- InN, (0001) in-plane biaxial strain of +1.5%: PBE volume 16 Å³ per atom [measured: unstrained InN (P63mc): volume 15.39 Å³/atom (diffraction)]
- cubic antiperovskite K3AuO, (001) in-plane biaxial strain of -1.5%: PBE0@PBE theoretical minimum vertical band gap 2.607 eV
- half-Heusler HfNiSn: r2SCAN (remark: without LO-TO splitting) top zone-centre optical mode 228 cm-1
- W2Ta [P-3m1]: PBEsol lowest zone-center optical phonon frequency (negative if imaginary) 152.5 cm-1, phonon-limited in-plane resistivity ρab at room temperature 3.838 μΩ-cm, phonon contribution to the c-axis resistivity at room temperature 3.895 μΩ-cm, electron-phonon mass enhancement parameter λ 0.187, electronic mean free path at room temperature 23.64 nm
- Tl2CdCl4 [I4/mmm, #139]: r2SCAN (remark: doubtful) hole conductivity effective mass (directional harmonic mean) 0.787 m_e
- HfSiC2 [R3m, #160]: SCAN theoretical Eg 1.6 eV
- MgCdS2 [P3m1], +3% uniaxial strain along [0001]: PBEsol average transverse strain -0.932 %
- MgZn2Te3 [I-4m2, #119]: r2SCAN (remark: doubtful: it includes the strain energy of another functional's geometry) formation enthalpy -0.7 eV per atom
- PdCuSn2 [P-3m1, #164]: PET-OMat-S (machine-learned potential) (remark: without LO-TO splitting) top zone-centre optical mode 210 cm-1
- ZrNbN [P3m1, #156]: MACE-MPA-0 (machine-learned potential) elastic stiffness constant C44 38.18 GPa, Poisson's ratio (Voigt–Reuss–Hill average) 0.342, longitudinal wave velocity of the polycrystalline aggregate 5.882 km s⁻¹, isotropic aggregate VS 2.881 km s⁻¹, θD^el 392.7 K
- Hf2ZrCN2 [P-3m1]: r2SCAN (remark: without LO-TO splitting) top zone-centre optical mode 619 cm-1
- SnSi5 [I-4m2]: GFN1-xTB (tight binding) volume 23 Å³ per atom
- wurtzite BP, under 1.5 GPa pressure: GFN1-xTB (tight binding) theoretical Eg 2.6 eV [measured: BP (F-43m) at ambient pressure: band gap 2.1 eV]
- ZnHgTe2 [P-4m2, #115]: PET-OMAD-S (machine-learned potential) incompressibility 45 GPa
- AlB2-type HfB2 [P6/mmm, #191], ε = -2.4% along [0001], all other strain components zero: PET-OMAD-S (machine-learned potential) E_strained − E_unstrained 6.664 meV per atom, uniaxial normal stress (compression negative) -9.272 GPa
- TaHfC2 [R-3m, #166]: PET-OMAD-S (machine-learned potential) G_Hill 170.6 GPa, isotropic Young's modulus in the Voigt–Reuss–Hill (VRH) scheme 422.2 GPa, elastic stiffness constant C11 483.5 GPa, elastic stiffness constant C12 141.4 GPa, elastic stiffness constant C13 179.8 GPa, elastic stiffness constant C33 445.8 GPa [measured: TaHfC2 (alloy, Fm-3m): Young's modulus 559.3 GPa]